[WC] Ru2FeSn (Fm-3m), (110) surface, 4.3 Å film: net spin moment = 0.69 μB per atom
[LAK] AuReO4 (I41/a) (remark: doubtful: it includes the strain energy of another functional's geometry): ΔE_f = -1.24 eV atom⁻¹
[LDA] ZrTiSe4 (P2/m), sheet, 1 layer (remark: doubtful): N(E) within ~0.2 eV of E_F = 0.179 states/eV per atom
[LDA] ordered In0.5Ga0.5Te (P-6m2), neutral v(In), supercell size: 32 atoms, reference: pure elements (remark: doubtful: it includes the strain energy of another functional's geometry): defect formation energy = 1.79 eV
[r2SCAN+rVV10] Na2Li4MnCl8 (I4/mmm): net spin moment = 0.33 μB per atom
[LDA] Hf4CN2 (I4/mmm) (remark: without LO-TO splitting): top zone-centre optical mode = 666 1/cm
[BLYP] MgLiBi (110) surface (F-43m), 4.6 Å thick (remark: doubtful: the cells may differ in a second way, such as a distortion that only some of them made, so their differences needn't come from the stated change): ionization potential (IP) = 3.78 eV
[PBE] MgPd5P (P4/mmm) (remark: doubtful): N(E) within ~0.4 eV of E_F = 0.320 states/eV per atom
[PET-MAD-S 1.6 (machine-learned potential)] HfPbSi4N8 (R3m): V/N = 10.5 Å³/atom
[r2SCAN] alpha-V2O5: calculated lowest direct bandgap = 2.389 eV [measured: smallest direct gap = 2.3 eV (powder, diffuse reflectance)]
[PBEsol] Ru4CoNiAl6 (010) surface (Cmmm), 6.2 Å thick: N(E) within ~0.2 eV of E_F = 0.754 states/eV per atom, maximum local spin moment = 0.000 μ_B
[LDA] AgCuSn (001) surface (I4/mmm), 6.4 Å thick (remark: doubtful: the k-mesh, or the interpolation on it, may be too coarse): N(E) within ~0.2 eV of E_F = 0.225 states/eV per atom